First-principles data

Within r²SCAN, Sc2CH2 [#164] is found to have an atomic volume of 10.8 Å3/atom.

Within GGA-PBEsol, Si1 Zn2 [#164] is found to have a G_H of 7.36 GPa, an isotropic Young's modulus in the Voigt–Reuss–Hill (VRH) scheme of 21.50 GPa, a ν_H of 0.461, a v_L (polycrystal) of 4.086 km/s, a transverse sound velocity v_t of the polycrystalline aggregate of 1.095 km/s and a Debye characteristic temperature from elastic data of 153.1 K.

Within GGA-PBEsol, TaNbRu3 [Cmcm] is found to have an electronic density of states near the Fermi level (within about 0.2 eV) of 0.693 states/eV per atom.

Ag2 Co1 Ni3 [#10] was studied in r²SCAN, where its min. optical phonon freq. at Γ (imag. as negative) equals 81.60 cm⁻¹.

Within evGW0@r²SCAN, BeGeAs2 [I-42d] is found to have a computed bandgap of 1.39 eV.

Al1 As1 Ga4 P4 [#44] was studied in GFN1-xTB (tight binding), where its G_H equals 37.03 GPa, its isotropic Young's modulus in the Voigt–Reuss–Hill (VRH) scheme equals 93.70 GPa, its ν_H equals 0.265, its hardness (Vickers, empirical estimate) equals 5.591 GPa, its v_L (polycrystal) equals 5.576 km/s and its transverse sound velocity v_t of the polycrystalline aggregate equals 3.152 km/s.

Within r²SCAN, Ca1 Ge2 Zn2 [#69] is found to have an electronic density of states near the Fermi level (within about 0.4 eV) of 0.239 states/eV per atom and a largest normal-mode wavenumber at the simulation cell's Brillouin-zone center of 255.4 cm⁻¹.

Experiment gives unstrained SiO2 (rutile (stishovite), P42/mnm) a highest zone-centre phonon of 967 cm⁻¹ (Raman scattering). Within GGA-PBEsol, SiO2 [C2] (-1.5% uniaxial strain along [100]) (remark: without LO-TO splitting) is found to have a highest-frequency Γ mode without LO–TO splitting of 1180 cm⁻¹.